Calculated properties

half-Heusler FeVSb (keeping the NbFeSb lattice) was studied in PET-OMat-S (machine-learned potential), where its modulus of rigidity (Hill average) equals 42.95 GPa, its aggregate Young's modulus Y (VRH) equals 112.7 GPa, its C11 equals 203.6 GPa, its C12 equals 47.64 GPa, its C44 equals 28.15 GPa and its isotropic Poisson ratio (VRH) equals 0.311. ordered InSb0.75P0.25 [P-43m] was studied in PBEsol, where its modulus of rigidity (Hill average) equals 22.43 GPa, its aggregate Young's modulus Y (VRH) equals 58.15 GPa, its C11 equals 67.95 GPa, its C12 equals 37.33 GPa, its C44 equals 28.99 GPa and its isotropic Poisson ratio (VRH) equals 0.296. Within SevenNet-l3i5 (machine-learned potential), Cu3Pt3Co [Imm2] is found to have a modulus of rigidity (Hill average) of 36.88 GPa, an aggregate Young's modulus Y (VRH) of 104.4 GPa, an isotropic Poisson ratio (VRH) of 0.415, a longitudinal wave velocity of the polycrystalline aggregate of 4.163 km s⁻¹, a shear sound speed (polycrystalline) of 1.585 km s⁻¹ and a Debye temperature from elastic constants of 224.8 K. Within PET-OMat-S (machine-learned potential), V3O2F4 [Pmn2_1] is found to have a modulus of rigidity (Hill average) of 47.04 GPa, an aggregate Young's modulus Y (VRH) of 124.7 GPa, an isotropic Poisson ratio (VRH) of 0.325, a longitudinal wave velocity of the polycrystalline aggregate of 6.761 km s⁻¹, a shear sound speed (polycrystalline) of 3.441 km s⁻¹ and a Debye temperature from elastic constants of 499.9 K. MgAg2SiTe4 [I-4] was studied in MACE-MPA-0 (machine-learned potential), where its modulus of rigidity (Hill average) equals 11.82 GPa, its aggregate Young's modulus Y (VRH) equals 32.03 GPa, its C11 equals 49.32 GPa, its C12 equals 29.99 GPa, its C13 equals 32.20 GPa and its C33 equals 43.82 GPa. CoFe5Mn2 [Amm2] was studied in MEAM (force field), where its modulus of rigidity (Hill average) equals 76.17 GPa and its aggregate Young's modulus Y (VRH) equals 199.1 GPa. Within LDA, NiScP [F-43m] is found to have a modulus of rigidity (Hill average) of 88.41 GPa, an aggregate Young's modulus Y (VRH) of 225.0 GPa, a C11 of 274.1 GPa, a C12 of 109.9 GPa and a C44 of 92.89 GPa. Y2GeHfO7 [Cm] was studied in r2SCAN, where its modulus of rigidity (Hill average) equals 41.44 GPa, its aggregate Young's modulus Y (VRH) equals 111.1 GPa, its isotropic Poisson ratio (VRH) equals 0.340, its longitudinal wave velocity of the polycrystalline aggregate equals 5.621 km s⁻¹ and its shear sound speed (polycrystalline) equals 2.767 km s⁻¹. SnMnTe3 [R3] was studied in MACE-MPA-0 (machine-learned potential) (remark: doubtful: it relaxed to a cell whose proportions differ from the given one's by over 8%), where its modulus of rigidity (Hill average) equals 11.42 GPa, its aggregate Young's modulus Y (VRH) equals 29.36 GPa, its C11 equals 47.34 GPa, its C12 equals 21.26 GPa, its C13 equals 13.54 GPa and its C33 equals 26.09 GPa. Within PET-MAD-S 1.6 (machine-learned potential), wurtzite ZnSe [P63mc] is found to have a modulus of rigidity (Hill average) of 28.50 GPa, an aggregate Young's modulus Y (VRH) of 73.89 GPa, a C11 of 100.8 GPa, a C12 of 43.34 GPa, a C13 of 34.91 GPa and a C33 of 117.0 GPa. In the lab, ZnSe (F-43m) shows a shear modulus of 28.5 GPa (polycrystal). In the lab, ZnSe (zincblende, F-43m) shows a Young's modulus of 67 GPa. Within GFN1-xTB (tight binding), rock-salt indium phosphide [Fm-3m] is found to have a modulus of rigidity (Hill average) of 50.52 GPa, an aggregate Young's modulus Y (VRH) of 129.8 GPa and an E − EZB of -5.34 meV per atom. As measured, InP (F-43m) has a shear modulus of 34.3 GPa (isotropic average of measured elastic constants) and a Young's modulus of 89 GPa. Within MACE-MPA-0 (machine-learned potential), Zr2PbBaO6 [Cmcm] is found to have a modulus of rigidity (Hill average) of 70.56 GPa, an aggregate Young's modulus Y (VRH) of 173.5 GPa, an isotropic Poisson ratio (VRH) of 0.229, a longitudinal wave velocity of the polycrystalline aggregate of 5.415 km s⁻¹, a shear sound speed (polycrystalline) of 3.210 km s⁻¹ and a Debye temperature from elastic constants of 428.2 K. Within MACE-MPA-0 (machine-learned potential), Ni6BSn2 [P-62m] is found to have a modulus of rigidity (Hill average) of 38.38 GPa, an aggregate Young's modulus Y (VRH) of 105.8 GPa, a C11 of 192.5 GPa, a C12 of 141.9 GPa, a C13 of 120.9 GPa and a C33 of 166.8 GPa. Within MACE-MPA-0+D3(BJ) (machine-learned potential), ordered SnS1.25Se0.75 [P3m1] is found to have a modulus of rigidity (Hill average) of 21.25 GPa, an aggregate Young's modulus Y (VRH) of 53.26 GPa, a C11 of 115.8 GPa, a C12 of 37.73 GPa, a C13 of 9.34 GPa and a C33 of 38.08 GPa. Within LDA, RbF [Fm-3m] (on the lattice of CsF) is found to have a modulus of rigidity (Hill average) of 10.50 GPa, an aggregate Young's modulus Y (VRH) of 24.65 GPa, a C11 of 23.52 GPa, a C12 of 7.15 GPa and a C44 of 12.40 GPa. As measured, unstrained RbF (NaCl structure, Fm-3m) has a Young's modulus of 33.35 GPa (polycrystal, 298 K, Voigt-Reuss-Hill average of single-crystal constants, from single-crystal elastic constants). As measured, unstrained RbF (rock salt, Fm-3m) has a shear modulus of 12.84 GPa (295 K, Hill average of single-crystal constants, ultrasonic pulse). Within PET-OMAD-S (machine-learned potential), ordered RbTa0.5Nb0.5O3 [Fm-3m] is found to have a modulus of rigidity (Hill average) of 117.1 GPa, an aggregate Young's modulus Y (VRH) of 291.1 GPa, a C11 of 388.4 GPa, a C12 of 89.46 GPa, a C44 of 99.35 GPa and an isotropic Poisson ratio (VRH) of 0.243.